DFT results

We ran LDA on Al2B4N5As (Cm, No. 8) (remark: doubtful: the cells may differ in a second way, such as a distortion that only some of them made, so their differences needn't come from the stated change) and found that its average volume per atom is 9.1 Å^3/atom.

When LiBGeO4 (I-4, No. 82) (biaxially strained by -2.4% in the (001) plane) is calculated with SevenNet-0 (machine-learned potential), the average volume per atom is 10.1 Å^3/atom. In experiments on unstrained LiBGeO4 (I-4), the volume is 9.99 Å³/atom (diffraction).

When MoCaTe2Cl (I-4m2, No. 119) is calculated with PET-OMat-S (machine-learned potential) (remark: doubtful: it relaxed to a cell whose proportions differ from the given one's by over 8%), the average volume per atom is 31.5 Å^3/atom.

We ran GGA-PBE on AlYLa2O6 (P-6m2, No. 187) and found that its average volume per atom is 15.4 Å^3/atom.

When β-Mg3As2 (biaxially strained by +1% in the (10-10) plane) is calculated with PET-MAD-S 1.6+D3(BJ) (machine-learned potential), the average volume per atom is 20.9 Å^3/atom. Experiment gives unstrained Mg3As2 (Pn-3m) a volume of 22.70 Å³/atom (diffraction).

We ran GGA-PBE on SnZnCs6S6 (Cm, No. 8) and found that its average volume per atom is 37.8 Å^3/atom.

We ran PBEsol+D3(BJ) on Ga2SeS (P63mc) (-1.5% biaxial strain in the (0001) plane) and found that its average volume per atom is 21.4 Å^3/atom.

When HfTiN2 (P-6m2) (-3% biaxial strain in the (10-10) plane) is calculated with GGA-PBEsol, the average volume per atom is 10.2 Å^3/atom.